Formula, Symmetry, System, lab value, Functional, Remark, Result
Ag1 Cl4 Cu3, I-42m, -, -, HISS, -, calculated direct band gap 2.899 eV; orientationally averaged effective hole mass (harmonic average) 1.117 m₀; Hill-averaged shear modulus G_H 8.20 GPa; Hill-averaged Young's modulus 23.13 GPa; stiffness matrix element C11 50.08 GPa; stiffness matrix element C12 40.43 GPa
ordered VW0.5Mo0.5, Fm-3m, in the Ta2WMo lattice, -, PET-MAD-S 1.6 (machine-learned potential), without LO-TO splitting, highest optical phonon frequency at Γ 205 cm⁻¹
dolomite-type CdMgC2O6, R-3, -, -, OFR2, -, ΔH_f -1.73 eV atom⁻¹
Mg2 S5 Se3 Zn6, P3m1, -, -, r2SCAN+SOC, -, calculated direct band gap 2.121 eV
F1 Sc1 Se1, Cmcm, -, -, DFT (r2SCAN), -, static relative permittivity 17.4
Ir1 Li1, P-6m2, -, -, DFT-PBEsol, doubtful, ⟨v_F⟩ 4.898 10⁵ m/s
H5 Ir1 Sr2, I4mm, +2.4% [001] uniaxial strain, -, PET-OMAD-S (machine-learned potential), -, wavenumber of the lowest-lying optical phonon at the Brillouin zone centre (negative if imaginary) 113.5 cm⁻¹
Hg1 Te1, P4_2/mnm, -, Hg1 Te1 (F-43m): volume 33.50 Å³/atom (diffraction), SevenNet-0 (machine-learned potential), -, volume 39.0 A^3/atom